Simulation summary

When PtAg3 [Pm-3m] (+2.25% biaxial strain in the (001) plane, other dimensions held) is calculated with DFT-PBEsol (remark: without LO-TO splitting), the top zone-centre optical mode is 169 cm⁻¹.
We ran DFT-PBEsol on Hf2Cd [I4/mmm] (remark: without LO-TO splitting) and found that its top zone-centre optical mode is 144 cm⁻¹.
When K2NaWF6 [Fm-3m] is calculated with PET-OMat-S (machine-learned potential) (remark: without LO-TO splitting), the top zone-centre optical mode is 529 cm⁻¹.
We ran DFT (r2SCAN) on ScGaGeSiO7 [P1] (-3% biaxial strain in the (001) plane) (remark: without LO-TO splitting) and found that its top zone-centre optical mode is 1065 cm⁻¹.
When MnFeP2 [Pmn2_1] is calculated with PET-OMat-S (machine-learned potential) (remark: without LO-TO splitting), the top zone-centre optical mode is 434 cm⁻¹.
We ran MACE-MPA-0 (machine-learned potential) on BaCuNiP2 [I-4m2] (remark: without LO-TO splitting) and found that its top zone-centre optical mode is 274 cm⁻¹.
When Sr2Hg4CdTl [R-3m] is calculated with DFT-PBE (remark: without LO-TO splitting), the top zone-centre optical mode is 107 cm⁻¹.
When MgZnO2 [Pmc2_1] (+3% uniaxial strain along [100]) is calculated with PET-MAD-S 1.6 (machine-learned potential) (remark: without LO-TO splitting), the top zone-centre optical mode is 558 cm⁻¹.
We ran DFT-PBEsol on Ge5Si3 [P3m1] (-2.4% uniaxial strain along [11-20]) (remark: without LO-TO splitting) and found that its top zone-centre optical mode is 477 cm⁻¹.
When Ge3Si [P-6m2] (+3% uniaxial strain along [0001], other dimensions held) is calculated with DFT-PBEsol (remark: without LO-TO splitting), the top zone-centre optical mode is 382 cm⁻¹.
When SnGeO4 [Cmmm] is calculated with DFT-PBEsol (remark: without LO-TO splitting), the top zone-centre optical mode is 736 cm⁻¹.
When GaAl4PAs4 [R3m] (-1% biaxial strain in the (0001) plane) is calculated with DFT (r2SCAN) (remark: without LO-TO splitting), the top zone-centre optical mode is 446 cm⁻¹.
When Mn2Fe3 [C2/m] is calculated with MACE-MPA-0 (machine-learned potential) (remark: without LO-TO splitting), the top zone-centre optical mode is 233 cm⁻¹.
We ran DFT-PBEsol on CsAuTe [Pmma] (-2.4% biaxial strain in the (001) plane) (remark: without LO-TO splitting) and found that its top zone-centre optical mode is 202 cm⁻¹.
When SnGe [F-43m] is calculated with DFT-PBEsol (remark: without LO-TO splitting), the top zone-centre optical mode is 228 cm⁻¹.
We ran SevenNet-l3i5 (machine-learned potential) on CaCuOSe [Pmmm] (remark: without LO-TO splitting) and found that its top zone-centre optical mode is 410 cm⁻¹.
When NbMoN2 [P-3m1] is calculated with DFT-PBEsol (remark: without LO-TO splitting), the top zone-centre optical mode is 611 cm⁻¹.
We ran DFT-PBE on LiMgPdAu [F-43m] (remark: without LO-TO splitting) and found that its top zone-centre optical mode is 348 cm⁻¹.
When B2AsSb [P-4m2] is calculated with DFT (r2SCAN) (remark: without LO-TO splitting), the top zone-centre optical mode is 680 cm⁻¹.
We ran SevenNet-0 (machine-learned potential) on Sc2InAlO6 [R3] (remark: without LO-TO splitting) and found that its top zone-centre optical mode is 629 cm⁻¹.
We ran MACE-MPA-0+D3(BJ) (machine-learned potential) on TiSiN2O [Cc] (+2.4% biaxial strain in the (001) plane) (remark: doubtful: it relaxed to a cell whose proportions differ from the given one's by over 8%; without LO-TO splitting) and found that its top zone-centre optical mode is 863 cm⁻¹.
We ran optB88-vdW on La2Cl3I3 [Amm2] (remark: without LO-TO splitting) and found that its top zone-centre optical mode is 213 cm⁻¹.
We ran PET-OMat-S (machine-learned potential) on Mg3Hg3Zn2Se8 [Cmm2] (remark: without LO-TO splitting) and found that its top zone-centre optical mode is 294 cm⁻¹.
When 2H-SiC (-1% uniaxial strain along [0001]) is calculated with non-SCC DFTB (tight binding) (remark: without LO-TO splitting), the top zone-centre optical mode is 836 cm⁻¹. Experiment gives unstrained SiC (3C (zinc blende), F-43m) a highest zone-centre phonon of 797.5 cm⁻¹ (292 K, FTIR reflectance).